First-principles data

Formula  Symmetry  Case  measured  Functional  Remark  Result
ordered In0.75Ga0.25Se  P3m1, trigonal  -  -  PET-OMat-S+D3(BJ) (machine-learned potential)  without LO-TO splitting  ω_max(Γ) 253 cm⁻¹
Cd3Se2Te  Cmc21  -2.4% uniaxial strain along [100]  -  HSE06@PBE  -  theoretical band gap 1.38 eV
GaSe  -  two-dimensional (2D) nanosheet  -  PET-OMat-S+D3(BJ) (machine-learned potential)  -  average two-dimensional elastic modulus E_2D 67.26 N/m
CuNi3  Pm-3m  -  -  MACE-MPA-0 (machine-learned potential)  without LO-TO splitting  ω_max(Γ) 262 cm⁻¹
monoclinic BiBaO3  C2/m, monoclinic  uniaxial strain ε = -1% along [010]  unstrained BiBaO3 (C2/m): volume = 16.35 Å³/atom (diffraction)  DFT (r2SCAN)  -  mean atomic volume 16.5 Å^3/atom
Zn15Au8Mn6  Fm-3m, cubic  -  -  DFT (PBE)  -  lattice parameter along the a axis 12.38 angstrom
NiCoMn2  Pmmm, orthorhombic  at a pressure of 12 GPa  -  rVV10  -  DOS within ~0.4 eV of E_F 1.276 states/eV per atom; spin polarization near E_F 0.63 %; largest on-site spin moment 1.985 μB
Cu2MgN2  P-3m1, trigonal  -  -  PET-OMAD-S (machine-learned potential)  -  C44 68.86 GPa; Poisson's ratio (Voigt–Reuss–Hill average) 0.363; polycrystalline longitudinal sound velocity 6.003 km/s; v_t (polycrystal) 2.781 km/s; Debye temperature Θ_D from the average sound velocity 430.6 K
CoI2  C2/m  -  -  DFT (LDA)  -  net magnetization 0.13 μ_B/atom
39R-SiC  -  -  a = 3.08, c = 83.1 Å (33R); SiC (phase not stated): density = 3.2 g/cm³ (fibre)  DFT (PBEsol)  -  lattice parameter along the a axis 3.081 angstrom; cell parameter along the c axis 98.23 angstrom; D_calc 3.216 g/cm3; mean nearest-neighbour (NN) spacing 1.886 angstrom; distance from silicon to the closest atom in its first coordination shell 1.885 angstrom; first-shell Si bond distance (max.) 1.895 angstrom
BP  -  two-dimensional (2D) nanosheet  -  PW91  without LO-TO splitting  ω_max(Γ) 959 cm⁻¹
NiPdFe2  P3m1, trigonal  -  -  DFT (PBEsol)  -  lattice parameter along the a axis 2.583 angstrom; cell parameter along the c axis 8.388 angstrom; D_calc 9.483 g/cm3; mean nearest-neighbour (NN) spacing 2.511 angstrom; distance from palladium to the closest atom in its first coordination shell 2.583 angstrom; first-shell Pd bond distance (max.) 2.645 angstrom